{"compound": "V2MoO8", "system": "sheet", "method": "PBE", "lattice parameter a [Å]": 3.642, "lattice parameter b [Å]": 18.62, "vertical height h between the lowest and highest atoms [Å]": 4.384}
{"compound": "Nb₂SC MAX phase", "space_group": "P6₃/mmc, no. 194", "experimental value": "a = 3.279, c = 11.49 Å (293 K, powder XRD)", "method": "PBEsol", "lattice parameter a [Å]": 3.267, "c-axis length [Å]": 11.56}
{"compound": "Al1 B1 P2", "space_group": "C2/m, no. 12", "method": "PBEsol", "lattice parameter a [Å]": 11.88, "lattice parameter b [Å]": 3.417, "c-axis length [Å]": 6.209, "ρ_calc [g/cm³]": 2.663, "mean nearest-neighbour (NN) spacing [Å]": 2.007, "interaxial angle β in the conventional cell [deg]": 99.04}
{"compound": "D019 trititanium aluminide", "experimental value": "a = 5.735, c = 4.633 Å (α2, polycrystal, phase in two-phase Ti-Al alloy with about 1 at.% Cr and 0.5 at.% O, X-ray diffraction)", "method": "PBEsol", "lattice parameter a [Å]": 5.694, "c-axis length [Å]": 4.599}